First-principles data

| compound | space group | system | expt. | method | remark | formation energy per atom [eV per atom] |
|---|---|---|---|---|---|---|
| AuGaCl4 | I-4 | - | - | WC | - | -0.77 |
| H4Hg2P2BrCl | Pmm2 | - | - | r²SCAN+D3(BJ) | - | -0.31 |
| ordered CoS0.25Se0.75 | Pmn21 | - | - | PET-OMat-S (machine-learned potential) | - | -0.23 |
| YLuTa2N4O2 | Fmm2 | - | - | WC | doubtful: it includes the strain energy of another functional's geometry | -1.92 |
| ordered CaCuCrTe0.5S2.5 | Pm | - | - | HSE06 hybrid DFT | - | -1.14 |
| Zr4MnCu | P4/mmm | - | - | optB86b-vdW | doubtful: it includes the strain energy of another functional's geometry | -0.08 |
| LuClAt2 | R3m | - | - | r²SCAN+rVV10 | - | -1.67 |
| ordered K0.5Li0.5NbS3 | R3 | - | - | SevenNet-0 (machine-learned potential) | - | -1.03 |
| ZrAuF6 | Fm-3m | - | - | DFT-LDA | doubtful: it includes the strain energy of another functional's geometry | -2.67 |
| plumbic oxide | I41/amd | - | PbO2 (PbO2-I, P42/mnm): formation enthalpy -274.5 kJ/mol (powder, 298 K, reaction calorimetry) | r2SCAN meta-GGA | - | -0.92 |
| NiPtCu12 | P-1 | - | - | r2SCAN meta-GGA | - | -0.03 |
| cesium tetrafluoromanganate(II) | I4/mmm | - | - | DFT (PBEsol) | - | -2.58 |
| Ag8Ge | I4/mmm | - | - | BLYP | doubtful: it includes the strain energy of another functional's geometry | 0.13 |
| Fe2CoPd | Cmmm | - | - | PET-OMat-S (machine-learned potential) | - | 0.01 |
| AlMo3 | Fm-3m | - | - | RPA@r²SCAN | - | 0.01 |
| A15 Ti3Ir | - | - | - | GAM | - | -0.41 |
| Nd2MnO4 | I4/mmm | - | - | DFT (PBEsol) | - | -2.77 |
| CdI2-type germanium disulphide | - | - | GeS2 (P21/c): formation enthalpy -125 kJ/mol (at 298 K, by fluorine bomb calorimetry) | PET-OMat-S (machine-learned potential) | doubtful: it includes the strain energy of another functional's geometry | -0.19 |
| Ag2Pd3Sn | C2/m | - | - | optB88-vdW | - | -0.27 |
| TiFeSi | P63/mmc | - | - | r2SCAN meta-GGA | doubtful: it includes the strain energy of another functional's geometry | -0.39 |
| Ti8ZnC4 | I4/m | - | - | DFT (PBEsol) | - | -0.66 |
| Cd7BeS7Se | R3m | - | - | r2SCAN meta-GGA | - | -0.79 |
| uranium monoantimonide | P63/mmc | started as NiAs type | USb (Fm-3m): formation enthalpy -138.1 kJ/mol, or -0.7155 eV/atom (298.15 K, National Bureau of Standards selected thermochemical value) | MS0 | - | 0.15 |
| Ga2SeS | Cm | - | - | RPA@r²SCAN | - | -0.71 |